First-principles data

crystal	space group	method	result	observed
ZrGeO4	Cm	PBEsol+U	volume 13.1 Å³/atom	ZrGeO4 (I41/a): volume 10.41 Å³/atom (diffraction)
ScNi$_4$Cu	F$\bar{4}$3m, cubic	LDA	density of states within about 0.2 eV of the Fermi level 1.032 states/eV per atom	-